## ordered Cd0.6Hg0.4Se (R3m)
DFT (r2SCAN) results
formation energy: -0.56 eV/atom

## C3S (P-43m)
r2SCAN+D4 results
highest zone-centre vibration of the computed cell: 940.0 cm⁻¹

## In3Sc4N7 (R3m)
r2SCAN+SOC results
mean electron effective mass: 0.58 m_e

## TiSi3C4 (R3m), at 16 GPa
DFT (r2SCAN) results
calculated smallest direct gap: 1.816 eV

## Pd (Fm-3m), +3.6% uniaxial strain along [110]
GFN1-xTB (tight binding) results
energy relative to the unstrained cell: 0.238 meV/atom
uniaxial stress, positive in tension: 1.165 GPa

## KYSe2 (P-3m1), on the lattice of YAgSe2
hybrid DFT (HSE06) results
calculated smallest direct gap: 3.300 eV

## AuPtSr4 (P-1)
DFT (PBEsol) results
density of states within about 0.4 eV of the Fermi level: 0.646 states/eV per atom
highest zone-centre vibration of the computed cell: 126.8 cm⁻¹

## ordered In0.2Al0.8P0.6As0.4 (Imm2)
DFT (PBEsol) results
lowest optical phonon at the zone centre (negative if imaginary): 65.11 cm⁻¹
mean electronic relative permittivity: 9.267
long-wavelength refractive index (mean over directions): 3.044

## OsRbCsO2F4 (Cm), +1.5% biaxial strain in the (001) plane
DFT (r2SCAN) results
strain normal to the (001) plane: -1.392 %

## CoLaSb2 (P4/nmm)
mBEEF results
density of states within about 0.2 eV of the Fermi level: 0.581 states/eV per atom
spin polarisation near the Fermi level: -36.94 %
largest spin moment on one atom: 1.406 μB

## rhombohedral perovskite potassium metaniobate, -1.5% uniaxial strain along [1-100]
HSEsol results
calculated band gap: 3.38 eV

## IrRuSrO6 (P312)
PBEsol+SOC results
density of states within about 0.2 eV of the Fermi level: 0.478 states/eV per atom
largest spin moment on one atom: 0.723 μB
largest orbital moment on one atom, in size: 0.030 μB

## MgAs2 (I4122)
hybrid DFT (HSE06) results
remark: doubtful: it includes the strain energy of another functional's geometry
formation energy: -0.43 eV/atom

## ordered GaTe0.5S0.5 (P63mc), at 4 GPa
HSE06+D3 results
lowest optical phonon at the zone centre (negative if imaginary): 25.84 cm⁻¹

## RhVSb (F-43m), at 5 GPa
hybrid DFT (HSE06) results
remark: doubtful: the cells may be in different spin or electronic states, so their differences needn't come from the stated change
lowest optical phonon at the zone centre (negative if imaginary): 198.2 cm⁻¹

## Au2AgAl (P4/mmm)
SevenNet-l3i5 (machine-learned potential) results
remark: doubtful: it relaxed to a cell whose proportions differ from the given one's by over 8%
formation energy: -0.26 eV/atom

## ScGdO2 (R-3m), at 8 GPa
DFT (PBEsol) results
calculated band gap: 0.00 eV

## NbLi2AsO6 (R-3)
hybrid DFT (HSE06) results
volume: 9.5 Å³/atom

## scandium orthoaluminate (P21/m), -3% biaxial strain in the (100) plane
MACE-MPA-0 (machine-learned potential) results
energy relative to the unstrained cell: 17.14 meV/atom
mean in-plane stress, positive in tension: -7.644 GPa

## ordered Al1.5In0.5S3 (Cm)
DFT (r2SCAN) results
lowest optical phonon at the zone centre (negative if imaginary): 59.72 cm⁻¹
mean electronic relative permittivity: 4.115
long-wavelength refractive index (mean over directions): 2.029

## Ti2C (Fd-3m)
PET-OMAD-S (machine-learned potential) results
remark: without LO-TO splitting
highest zone-center phonon frequency: 710 cm-1

## VNbO5 (Ama2), +2.4% biaxial strain in the (001) plane
hybrid DFT (HSE06) results
calculated smallest direct gap: 3.425 eV

## CsC2O2 (C2/m), -2.4% uniaxial strain along [010]
DFT (r2SCAN) results
volume: 18.8 Å³/atom

## zinc telluride (P6422), -0.8% uniaxial strain along [1-100]
DFT (r2SCAN) results
calculated band gap: 1.05 eV
experimental value: unstrained ZnTe (F-43m): band gap 2.39 eV (2 K)